When orthorhombic LuGaPb (space group #74) is calculated with r2SCAN+rVV10, the calculated band gap is 0.00 eV.

When rhombohedral Bi2FeAlO6 (space group #146) (uniaxial [1-100] strain of +2.4%, laterally clamped) is calculated with hybrid DFT (HSE06) (remark: not the ground state; doubtful: the step to a band edge, which was taken from another method's bands, may not hold here), the calculated band gap is 3.05 eV.

When Ca5OSe4 (space group I4/mmm) (at 8 GPa) is calculated with LDA (VWN), the calculated band gap is 1.29 eV.

We ran revPBE on orthorhombic WFe (space group #65) and found that its calculated band gap is 0.00 eV.

We ran DFT-LDA on SrLuCuS3 (space group Cmcm) and found that its calculated band gap is 1.22 eV.

When orthorhombic ScNbMo2Fe2 (space group #44) (-0.5% axial strain in the [010] direction) is calculated with DFT (PBEsol), the calculated band gap is 0.00 eV.

When trigonal Sc5RuN6 (space group #164) is calculated with DFT-LDA, the calculated band gap is 0.00 eV.

We ran vdW-DF-C09 on FeNiB2 (space group I-4m2) (+3.6% biaxial strain in the (100) plane, other dimensions held) and found that its calculated band gap is 0.00 eV.

We ran HSE03 on galena (lead sulphide) and found that its calculated band gap is 0.80 eV. Measurements on it find a band gap of 0.4 eV (298 K).

We ran PW91 on hexagonal TiCo6Ge6 (space group #191) and found that its calculated band gap is 0.00 eV.

When hexagonal molybdenum phosphide (-3% axial strain in the [11-20] direction) is calculated with DFT-LDA, the calculated band gap is 0.00 eV. In the lab, unstrained MoP (P-6m2) shows a band gap of 0 eV (a metal, no gap).

When orthorhombic Ag2HfMoF12 (space group #65) (1.5 GPa) is calculated with DFT-LDA (remark: doubtful: the gap is so narrow that the bands may be crossed or inverted), the calculated band gap is 0.04 eV.